Simulation summary

Calculations on Hg2MoWO8 (C2, monoclinic) with r²SCANh yield a calculated band gap of 3.36 eV.

With HSE06, we obtain for LaScPt2 (Amm2, orthorhombic) (at the lattice parameters of LaYPt2) a calculated band gap of 0.00 eV.

With HSE06, we obtain for Ca2AgCd (Fm-3m, cubic) (at the lattice parameters of Ca2AgIn) a calculated band gap of 0.00 eV.

With MVS, we obtain for PdAl2 (Fm-3m, cubic) a calculated band gap of 0.00 eV.

With PBEsol, we obtain for MgCd2HgSe4 (I-42m, tetragonal) a calculated band gap of 0.60 eV.

With HSE06, we obtain for ZrAgGa2 (P4/mmm, tetragonal) (+3% equibiaxial strain in (001)) a calculated band gap of 0.00 eV.

Calculations on Rb4K2OTe2 (I4/mmm, tetragonal) with PBEsol yield a calculated band gap of 1.41 eV.

With r²SCAN, we obtain for LiZnP (F-43m, cubic) (at 12 GPa) a calculated band gap of 1.34 eV. When LiZnP (half-Heusler, F-43m) at ambient pressure is measured, the band gap is 2.04 eV.

With r²SCAN, we obtain for B7AlN4P4 (P3m1, trigonal) a calculated band gap of 0.00 eV.

Calculations on MgO2 (Immm, orthorhombic) with HSE06 yield a calculated band gap of 4.05 eV. Measurements on MgO2 (Pa-3) find an optical gap of 4.41 eV (nanostructure, UV-Vis absorption).

Calculations on CaCu2Ge2 (I4/mmm, tetragonal) with LAK yield a calculated band gap of 0.00 eV.

With HSE06, we obtain for ordered Zn0.5Cd0.5Se (P3m1, trigonal) (4/4 SL) a calculated band gap of 1.65 eV. Experimentally, Zn0.5Cd0.5Se (alloy, F-43m) has a band gap of 2.1 eV (experimental value quoted from Adachi's 2009 compilation).

Calculations on BaZnSn (C2/m, monoclinic) with HISS yield a calculated band gap of 0.00 eV.

With LDA, we obtain for MgCd2O3 (Cc, monoclinic) a calculated band gap of 0.56 eV.

With HSE06, we obtain for GeSi5 (Imm2) (-0.75% uniaxial strain along [010]) a calculated band gap of 1.05 eV.

Calculations on GaAl2Sb3 (I-4m2, tetragonal) (at 0.5 GPa) with evGW@r²SCAN (remark: doubtful: the pseudopotential, basis or grid may have caused an error) yield a calculated band gap of 1.56 eV.

Calculations on Cu4SiP (R-3m) with HSE06 yield a calculated band gap of 0.00 eV.

Calculations on ZnSnP2 (P-4m2, tetragonal) (at 4 GPa) with HSE06 yield a calculated band gap of 1.48 eV. Experiment gives ZnSnP2 (I-42d) at ambient pressure a band gap of 1.45 eV (298 K).

With r²SCAN, we obtain for Sc2S3 (R-3, rhombohedral) (at 0.5 GPa) a calculated band gap of 1.77 eV. Experiment gives Sc2S3 (Fddd) at ambient pressure a band gap of 2.78 eV.

Calculations on Ti2GaN (R-3m, rhombohedral) with HISS yield a calculated band gap of 0.00 eV.

With HSE06, we obtain for Sn4SSe2Te (R3m, rhombohedral) (at the lattice parameters of Pb4SSe2Te) a calculated band gap of 0.51 eV.

Calculations on NbZrGe2As2 (P4mm, tetragonal) with HSE06 yield a calculated band gap of 0.00 eV.

With DD-RSH-CAM, we obtain for Ag2CaSnCl6 (R3, rhombohedral) a calculated band gap of 5.56 eV.

Calculations on ZrSn2S2Se4 (C2/m) (at 1 GPa) with HSE06+D3(BJ) yield a calculated band gap of 0.75 eV.